Computed values

1. AlCoPt [I4mm, #107]: PBEsol net magnetization 0.27 Bohr magnetons per atom
2. Cu5Pt [C2/m, #12], (100)-oriented surface, t_film = 10.5 Å: r²SCAN electron work function 4.52 eV
3. Cd2ZnS2Se [Cm], (010) surface, 8.0 Å film: HSE06@PBE calculated lowest direct bandgap 2.788 eV
4. rock-salt SnSe, (110)-oriented surface, t_film = 6.3 Å: PBEsol surface energy 0.56 J/m²
5. ZnCd2Te3 [Pm, #6]: PET-OMAD-S (machine-learned potential) ΔHf -0.38 eV per atom
6. chalcopyrite AlCuS2, neutral Cu_Al center, supercell size: 32 atoms: r²SCAN mean outward NN displacement Δr around the defect 0.010 angstrom, maximum atomic displacement in the host lattice 0.104 angstrom
7. Li7SbO6 [R3, #146], neutral V_Li center (site 3 of 3), supercell size: 28 atoms: PBEsol (remark: doubtful) cell spin magnetic moment 0.999 Bohr magnetons, largest atomic spin magnetic moment 0.130 Bohr magnetons
8. ScYN2 [C2/m, #12]: PET-MAD-S 1.6 (machine-learned potential) (remark: without LO-TO splitting) highest optical phonon frequency at Γ 614 cm^-1
9. AlGa5P6 [Cm, #8], Si_Ga center (site 3 of 3), 6.67% Si doping: PBEsol a 6.643 angstrom, lattice parameter b 11.56 angstrom, lattice constant c 6.627 angstrom, ⟨d⟩ from the doped site to its 4 NNs 2.281 angstrom, relative change in volume per atom -0.743 %
10. Ca3P2O8 [R-3m, #166]: SevenNet-l3i5 (machine-learned potential) volume 11.8 Å^3/atom [measured: volume 11.42 Å³/atom (diffraction)]
11. VScNO [R3m, #160], (11-20)-oriented surface, t_film = 7.5 Å: PET-OMAD-S (machine-learned potential) surface energy 2.05 J/m²
12. TiZr2HfO8 [I-4, #82]: r²SCAN electron effective mass 2.75 m_0